Simulation summary

HSE06@PBE gives w-AlN (-2.4% uniaxial deformation along [11-20], cell otherwise fixed) a computed smallest direct gap of 5.837 eV. Experiment gives unstrained AlN (hexagonal, P63mc) a band gap of 6.28 eV (0 K).
HSE06@PBE gives AlInN2 (Pmma) a computed smallest direct gap of 1.659 eV. Experimentally, Al0.5In0.5N (alloy, wurtzite, P63mc) has an optical gap of 2.56 eV (film, sputtered on sapphire, degenerate n-type 10^20-10^21 cm-3, Burstein-Moss shifted).
HSE06@PBE gives a sheet of Sn2SSe3 a computed smallest direct gap of 1.539 eV.
PBEsol predicts that YScAl2N4 (P4/mmm) has a computed smallest direct gap of 0.366 eV.
HSE06@PBE gives CsBrF (I4/mmm) (-0.75% biaxial strain parallel to (001)) a computed smallest direct gap of 3.865 eV.
GW (G0W0@PBE) predicts that CdF2 (P42/mnm) has a computed smallest direct gap of 5.534 eV. In the lab, CdF2 (Fm-3m) shows a smallest direct gap of 8.7 eV.
PBE gives ScAlN2 (R-3m) (-0.5% biaxial strain parallel to (10-10)) a computed smallest direct gap of 2.554 eV.
HSE06@PBE predicts that InGaO3 (R32) (-1.5% biaxial strain parallel to (10-10)) has a computed smallest direct gap of 3.450 eV. Experimentally, unstrained InGaO3 (β-Ga2O3 type, C2/m) has a band gap of 3.3 eV (approximate).
LAK gives K2Ge2Br3I3 (Cm) a computed smallest direct gap of 0.586 eV.
r2SCAN predicts that antifluorite Mg2Sn has a computed smallest direct gap of 2.016 eV. In experiments on it, the smallest direct gap is 1.2 eV.
vdW-DF-cx gives NaMnBi (P4/nmm) a computed smallest direct gap of 0.562 eV.
HSE06@PBE predicts that CsCNS (Pnma) ((001) biaxial strain, ε∥ = +1%, ε⊥ = 0) has a computed smallest direct gap of 5.412 eV.
GW (G0W0@PBE) predicts that HfSnO4 (P-4m2) has a computed smallest direct gap of 3.059 eV.
revPBE predicts that Zn2HgTe3 (I-4m2) (constrained to the Cd2HgTe3 lattice) has a computed smallest direct gap of 0.149 eV.
PBE0@PBE gives Rb2GeSe3 (C2/m) (-0.8% axial strain in the [001] direction) a computed smallest direct gap of 3.231 eV.
HSE06 predicts that ZrS3 (P21/m) (constrained to the TiS3 lattice) (remark: doubtful: the step to a band edge, which was taken from another method's bands, may not hold here) has a computed smallest direct gap of 1.125 eV. In the lab, unstrained ZrS3 (ZrSe3 type, P21/m) shows a smallest direct gap of 2.57 eV (single crystal, E perpendicular to b, optical absorption).